Simulation summary

[r2SCANh] α-V2O5 (space group Pmmn), -1.5% biaxial strain in the (100) plane: computed minimum direct energy gap = 3.286 eV [expt.: unstrained V2O5 (Pmmn): smallest direct gap = 2.3 eV (powder, diffuse reflectance)]
[LDA] AuK3CsCl3 (space group #221), -3% (111) biaxial strain: computed minimum direct energy gap = 3.920 eV